Simulation summary

DFT (PBEsol) run on Co6GeSi5 [Pmm2] finished: total magnetic moment per atom = 0.2 Bohr magnetons per atom
r2SCAN meta-GGA run on Hf2Ti2VN5 [C2/m], -1% biaxial strain in the (001) plane finished: lattice parameter a = 10.10 Å, b-axis lattice constant = 3.045 Å, lattice parameter c = 7.555 Å, density ρ = 9.366 g/cm3, mean NN distance = 2.078 Å, minimum distance from Hf to its nearest neighbors = 2.109 Å
PET-OMAD-S+D3(BJ) (machine-learned potential) run on YSc2N3 [P-3m1], -0.8% uniaxial strain along [1-100] finished: lowest zone-centre optic mode frequency (negative when imaginary) = 159.1 cm^-1
DFT (PBEsol) run on MgZnO2 [P3m1], +1% uniaxial strain along [0001] finished: average volume per atom = 12 Å³/atom
PBE0@PBE run on CdZnSe2 [R3m] finished: calculated direct band gap = 2.279 eV; vs lab value: CdZnSe2 (alloy, F-43m): band gap 2.1 eV (experimental value quoted from Adachi's 2009 compilation)
PET-MAD-S 1.6 (machine-learned potential) run on ScYAl2N4 [Pm] finished: average volume per atom = 13 Å³/atom
r2SCAN meta-GGA run on MnZn [Pm-3m] finished: DOS within ~0.2 eV of EF = 0.502 states/eV per atom, average vF = 6.195 10⁵ m/s, spin polarization around the Fermi energy = -42.41 %, maximum local spin moment = 3.812 μB; vs lab value: Mn0.50Zn0.50 (alloy, β1, CsCl type, Pm-3m): ordered moment 3.4 μB (for Mn, canted, total Mn moment, neutron diffraction)
DFT (PBEsol) run on Cs2TiF6 [P-3m1] finished: lattice parameter a = 6.150 Å, lattice parameter c = 4.996 Å, density ρ = 4.339 g/cm3, mean NN distance = 2.153 Å, minimum distance from Cs to its nearest neighbors = 3.115 Å, d_max from Cs to its first coordination shell = 3.239 Å; vs lab value: a = 6.15, c = 4.96 Å (hexagonal, X-ray diffraction), density 4.1 g/cm³
PET-OMAD-S (machine-learned potential) run on AgLiS [Pnma] finished: incompressibility = 22 GPa
PET-OMat-S (machine-learned potential) run on SrVP2 [I4/mmm] finished: incompressibility = 73 GPa
DFT (PBE) run on Sr3HfMoO7 [I4mm] (remark: doubtful) finished: maximum local spin moment = 0.560 μB
DFT (PBEsol) run on InGaAlP3 [P3m1] (remark: without LO-TO splitting) finished: highest optical phonon frequency at Γ = 435 cm^-1